WZ InP; LAK; average volume per atom: 27 Å³/atom; vs expt.: InP (F-43m): volume 25.03 Å³/atom (diffraction)
Ba2BiTaO6 in I4/m, +1.2% uniaxial strain along [001]; LDA; lowest optical phonon frequency at Γ (imaginary shown as negative): 26.32 cm-1